Computed values

compound, symmetry, system, theory, result, observed
NaBi5S8, "C2/m, monoclinic", -, r2SCAN+rVV10, formation energy -0.57 eV per atom, -
palmierite-type Ba3Nb2O8, -, -, r2SCAN, "electronic permittivity 3.56; lowest optical vibration at Γ -47 cm⁻¹; highest vibration at Γ, with the longitudinal shift 873 cm⁻¹", -
Ca2MgAl3, "R-3m, rhombohedral", -, r2SCAN, width of the hyperbolic range of photon energy 0.00 eV; chroma C* 5; lightness L* 82; redness a* 5; yellowness b* 1; least plasma energy over polarisations 4.75 eV, -
KIn(OH)4, "C2, monoclinic", -, r2SCAN, largest coupling of a longitudinal thickness vibration 2.4 %; largest longitudinal piezoelectric strain coefficient 7.5 pC/N; largest longitudinal piezoelectric stress coefficient 0.34 C/m²; largest longitudinal piezoelectric voltage coefficient 102.0 mV m/N; hydrostatic piezoelectric coefficient 3.4 pC/N; largest piezoelectric shear coefficient 19.0 pC/N, -
Li3Mg2Pd3Ge3, P3m1, "wavelength: 532, thickness: 10", PBEsol, least plasma energy over polarisations 4.72 eV; ratio of the second-greatest to the greatest of the three principal plasma energies 1; width of the clear window above the lowest plasmon 0.00 eV; reflectance at 532 nm 56 %; plasmonic quality −ε1/ε2 at 532 nm 1.27; lightness L* 83, -
ScRu2Si2, Pbcm, -, PBEsol, volume 14.4 Å³ per atom, -
Mg2BC, "P6_3/mmc, hexagonal", -, r2SCAN, density 2.56 g/cm³; energy above competing phases 213 meV/atom; cohesive energy 4.24 eV/atom; states at Fermi level 0.25 per eV per atom, -
LiMoP2, "R-3m, rhombohedral", -, r2SCAN+rVV10, volume 15.2 Å³ per atom, -
CrSI, "Pmmn, orthorhombic", -, r2SCAN+rVV10, mean electron effective mass 0.78 electron masses, -
K3ICl4, "P-3m1, trigonal", "gap: HSE06, wavelength: 589, thickness: 500", "PBE with independent particles and HSE06's gap, where absorption reaches 1 per μm", photon energy at which absorption reaches 1 per μm 4.61 eV, -
CuPaCl6, "R-3, rhombohedral", -, r2SCAN, "electronic permittivity 5.27; lowest optical vibration 61 cm⁻¹; highest vibration at Γ, with the longitudinal shift 330 cm⁻¹; frequency of Cu in step with its own copies 72 cm⁻¹", -
Na2GeTeO6, "R3, rhombohedral", -, DD-RSH-CAM with spin-orbit coupling, calculated band gap 7.29 eV, -
Ta2NbGaB4, "P3m1, trigonal", -, r2SCAN, volume 11.2 Å³ per atom, -
RuRh2Be, "P4/mmm, tetragonal", -, r2SCAN, net magnetic moment 0.00 μB per atom, -
CsClF2, "P4/mmm, tetragonal", -, HSE06, calculated least direct gap 4.97 eV, -
Sr3LuAlO6, "R-3c, rhombohedral", -, r2SCAN, calculated least direct gap 4.37 eV, -
AcMgSnH, "P3m1, trigonal", -, r2SCAN+rVV10, "hole mass in the heaviest direction 1.09 mₑ; holes' distance to the next band at their edge 0.91 eV; electrons' least distance to the next band, among the states near their edge 1.56 eV; holes' least distance to the next band, among the states near their edge 0.77 eV; mean mass of the heavier carrier 0.91 mₑ; contrast between the electrons' and the holes' directions 3.4", -
Ba2MgMoO6, "Fm-3m, cubic", element: Mo, PBEsol+U+V (U and V by linear response), largest moment of an atom by PBEsol+U+V 0.00 μB, -
La2BiO4Br, P4mm, -, r2SCAN, net magnetic moment 0.00 μB per atom, -
Rh2CuH3, "P-3m1, trigonal", -, PBEsol, logarithmic mean energy of the phonons that couple 28.2 meV; London penetration depth without defects 43 nm; coherence length without defects 2258 nm; product of λ and the phonons' mean square energy 871 meV², -
NaTl2TaTe4, "I-42m, tetragonal", -, r2SCAN, electronic permittivity 8.75, -
marcasite-type RuP2, "Pnnm, orthorhombic", -, PET-OMAD, rise of pressure for each kelvin at fixed volume and 300 K by a learned potential 2.73 MPa/K, -
Ca2AlAsO6, "P2_1/c, monoclinic", -, r2SCAN, volume 10.1 Å³ per atom, -
GeAsSe, "C2/m, monoclinic", -, r2SCAN+rVV10, volume 28.2 Å³ per atom, GeAsSe (Pnna): volume 24.94 Å³/atom (diffraction)
Re2Pt, "Cmcm, orthorhombic", -, r2SCAN, density 21.39 g/cm³; energy above competing phases 59 meV/atom; cohesive energy 7.11 eV/atom; states at Fermi level 0.48 per eV per atom, -
PdAl2, Fm-3m, -, PBEsol, resistivity at 300 K 6.2 μΩ cm, -
Sr3Tl2I2, "I4/mmm, tetragonal", -, r2SCAN+rVV10, formation energy -1.07 eV per atom, -
Ta3WH4, "P2/m, monoclinic", -, r2SCAN, density 15.26 g/cm³; energy above competing phases 108 meV/atom; cohesive energy 5.21 eV/atom; states at Fermi level 0.30 per eV per atom, -
KAsS2, "C2/c, monoclinic", -, r2SCAN, density 2.59 g/cm³; energy above competing phases 35 meV/atom; cohesive energy 3.16 eV/atom, -
SmInO3, "P6_3cm, hexagonal", "temperature: 300, mass of: Sm, mass: 167.3", "Boltzmann equation in r2SCAN, with Sm's mass set to 167.3", "share of the lattice thermal conductivity that is tunnelling between modes at 300 K by the Boltzmann equation in r2SCAN, with one element's mass changed 4 %; share of the heat-carrying phonons' scattering that is by four-phonon collisions at 300 K by the Boltzmann equation in r2SCAN, with one element's mass changed 3 %; free path beyond which half of the heat is carried at 300 K by the Boltzmann equation in r2SCAN, with one element's mass changed 175.1 nm", -
Ca2In5Si, "P4/mmm, tetragonal", -, r2SCAN, share of sunlight that a flat surface absorbs 18 %; plasmonic quality −ε1/ε2 at 532 nm 1.60; reflectance at 532 nm 80 %; transmittance of daylight through a film 10 nm thick 22 %; contrast of the reflectance between polarisations at 532 nm 2 points, -
LaLuIr2H4, "Amm2, orthorhombic", element: H, "PET-MAD, harmonic (on a structure that the potential relaxed and DFT didn't)", "lowest optical phonon at Γ (negative if imaginary) by a learned potential 79 cm⁻¹; highest phonon at Γ without the LO shift by a learned potential 1850 cm⁻¹; lowest phonon among the waves that double the cell (negative if imaginary) by a learned potential 46 cm⁻¹; most imaginary phonon (negative, or 0 if there is none) by a learned potential 0 cm⁻¹; top of the phonon spectrum by a learned potential 1878 cm⁻¹; mean phonon frequency by a learned potential 629 cm⁻¹", -